Ru (space group Im-3m) was studied in r2SCAN meta-GGA, where its mean atomic volume equals 13.9 Å3/atom. As measured, Ru (P63/mmc) has a volume of 13.55 Å³/atom (diffraction).
Within PBE+rVV10L, the (001) surface of bcc Fe (space group Im-3m) (21.3 Å film) is found to have a calculated E_g of 0.00 eV. Experiment gives bulk Fe (Im-3m) a band gap of 0 eV (a metal, no gap).
a tetragonal GeAlAsSe(110) slab (space group #123) (16.4 Å thick) was studied in PET-OMat-S (machine-learned potential), where its surface formation energy equals 0.22 J/m^2.
an orthorhombic Cu₂NiCo₂(001) slab (space group #71) (18.6 Å thick) was studied in r2SCAN meta-GGA, where its work function φ equals 4.16 eV.
Within DFT (PBE), a neutral Pt vacancy in a sheet of platinum disulphide (in-plane strain ε_xx = ε_yy = +2%, 36 atoms per cell) is found to have an E_vac − E_VBM of 5.50 eV.
A neutral Ca vacancy in calcite (calcium carbonate) (vs. pure elements, 40 atoms/cell) was studied in r²SCAN+rVV10 (remark: doubtful: it includes the strain energy of another functional's geometry), where its defect formation energy equals 11.04 eV.
an orthorhombic hafnium(IV) oxide(001) slab (space group #61) (10.2 Å thick) was studied in DFT (PBE), where its surface formation energy equals 1.58 J/m^2.
Within DFT (PBE), a rhombohedral ordered In₀.₂Al₀.₈P₀.₆As₀.₄(112̄0) slab (space group #160) (6.0 Å thick) is found to have an E_vac − E_VBM of 5.45 eV.
Within PET-OMAD-S (machine-learned potential), an As atom occupying a Se lattice site (site 5 of 5) in trigonal ordered NbS₀.₇₅Se₁.₂₅ (space group #156) (substituted fraction x = 1/15) (remark: doubtful: it includes the strain energy of another functional's geometry) is found to have an energy of substitution of 1.45 eV.
trigonal Ni₂CoSi₆ (space group #164) was studied in DFT (PBEsol), where its mean atomic volume equals 12.7 Å3/atom.
Within HSE06@PBE, an orthorhombic SnHfS₄(110) slab (space group #74) (10.2 Å thick) is found to have a calculated min. direct gap of 1.981 eV.
hcp copper was studied in EAM (force field), where its mean atomic volume equals 11.8 Å3/atom. As measured, Cu (Fm-3m) has a volume of 11.79 Å³/atom (293 K, diffraction).
a hexagonal SnIn(101̄0) slab (space group #194) (8.0 Å thick) was studied in DFT (PBE), where its ⟨d_NN⟩ equals 3.069 Å, its extent of the slab's atomic coordinates along the surface normal equals 5.581 Å and its smallest interatomic separation equals 3.007 Å.
Within PBE+D3(BJ), an ultrathin sheet of monoclinic BiSbSe₃ (space group #12) (2-layer slab) (remark: doubtful: differences from other cells or methods may come from unequal k-meshes, smearings or other settings) is found to have a m_e* of 0.16 m_e.
An ultrathin sheet of monoclinic ordered W₀.₅Mo₀.₅Se₁.₅Te₀.₅ (space group #12) (number of layers: 1) was studied in HSE06@PBE (remark: doubtful), where its E_vac − E_VBM equals 5.38 eV.
Within DFT (PBE), rhombohedral NbZr₃C₄ (space group #166) is found to have an electronic density of states near the Fermi level (within about 0.4 eV) of 0.240 states/eV per atom.
a tetragonal sodium orthothiostannate(001) slab (space group #114) (7.0 Å thick) was studied in HSE06@PBE, where its calculated E_g equals 3.03 eV. In the lab, bulk Na4SnS4 (tetragonal, second modification) shows a band gap of 3.25 eV.
Within PET-OMAD-S (machine-learned potential), the (100) surface of NaScZn4N4 (space group P2/m) (11.5 Å film) is found to have a surface formation energy of 0.73 J/m^2.
Within DFT (PBE), a sheet of Mo3TeSe5 is found to have an E_form of -0.61 eV per atom.
trigonal PtSSe (space group #156) was studied in rev-vdW-DF2 (remark: doubtful), where its electronic density of states near the Fermi level (within about 0.4 eV) equals 0.199 states/eV per atom.
Pd2Si (space group Pnma) was studied in r2SCAN meta-GGA, where its a-axis length equals 6.347 Å, its b-axis length equals 3.678 Å and its cell length c equals 7.301 Å.
Within RPBE, a (111)-oriented slab of ordered Mg₀.₇₅Cd₀.₂₅ (approximately 13 Å thick, with Li on the outermost Cd sites) is found to have a work function φ of 3.30 eV.
a tetragonal ordered W₀.₅Mo₀.₅Si₂(001) slab (space group #141) (15.6 Å thick) was studied in r2SCAN meta-GGA, where its work function φ equals 4.60 eV.
a tetragonal GaTh₂(101) slab (space group #140) (9.1 Å thick) was studied in r²SCAN+D4, where its surface formation energy equals 1.40 J/m^2.